DFT results

A neutral Te-on-S antisite in WHfS2Te2 (P-6m2) (24-atom cell, from the pure elements) was studied in PBE (remark: doubtful: it includes the strain energy of another functional's geometry), where its formation enthalpy equals 1.4 eV.

A sheet of InGaSeTe (R3m) (1 layer) was studied in HSE06, where its theoretical band gap equals 1.2 eV.

A thin (10-10)-oriented layer of AuCdSn₂ (about 12 Å thick (on the ordered crystal's own axes), with Si for the outermost Sn) was studied in PBEsol, where its work function equals 4.5 eV.

Within PET-MAD-S 1.6+D3(BJ) (machine-learned potential), YLuV₂O₈ (I-4m2, #119) is found to have a lowest Γ-point phonon frequency excluding acoustic modes (imaginary reported as negative) of 75.19 1/cm.

Within PBE, the (11-20) surface of Si2GeSn (R3m) (8.2 Å film, hydrogen-capped) is found to have an ionization potential (IP) of 4.6 eV.

Within PBEsol, the (1 1 0) facet of IrRhAl₂ (P4/mmm, #123) (4.2 Å film) is found to have a DOS near E_F (about ±0.2 eV) of 0.643 states/eV per atom.

Within PET-OMat-S (machine-learned potential), the neutral Ni_Pd defect in PdNi (R-3m, #166) (32-atom cell, Ni-rich) is found to have a formation enthalpy of 0.1 eV.

Within HSE06, the Si_Al defect in AlNbO₄ (Pnc2, #30) (1 in 4) is found to have a theoretical largest energy gap near the Fermi level of 3.580 eV, a theoretical gap between the highest occupied and lowest unoccupied levels of 0.000 eV, a net magnetic moment of the simulation cell (spin only) of 1 μ_B and a largest atomic spin magnetic moment of 0.181 μ_B.

Within PBEsol, the (0 0 1) facet of Pb₃SeTe₂ (Immm, #71) (20.1 Å film) is found to have a surface energy per unit area of 0.4 J/m^2.

Within r2SCAN, the (11-20) facet of MgZr (R-3m, #166) (9.1 Å film) is found to have a DOS near E_F (about ±0.2 eV) of 0.846 states/eV per atom.

Within PBEsol, ordered MgGe₀.₅Si₀.₅N₂ (Pc, #7) is found to have an average volume per atom of 11 A^3/atom.

Within r2SCAN, the (100) surface of CoNiSi4 (P4/nmm) (7.5 Å film) is found to have a DOS near E_F (about ±0.2 eV) of 0.383 states/eV per atom.

The (0 1 0) facet of MoPt2-type VPt₂ (5.7 Å film) was studied in r2SCAN, where its theoretical band gap equals 0.0 eV.

An ultrathin sheet of 3R-TaS₂ (4 layers) was studied in rev-vdW-DF2, where its work function equals 6.2 eV. As measured, TaS2 (P63/mmc) has a work function of 5.6 eV.

A thin (010)-oriented layer of CdHgZnTe₃ (about 9 Å thick ({100} on the underlying tetragonal axes), with Se for the outermost Te) was studied in HSE06@PBE, where its theoretical minimum direct energy gap equals 1.420 eV.

Within revPBE+D3(BJ), a sheet of AuBiAsBr (R3m) (3 layers) is found to have a DOS near E_F (about ±0.2 eV) of 0.147 states/eV per atom.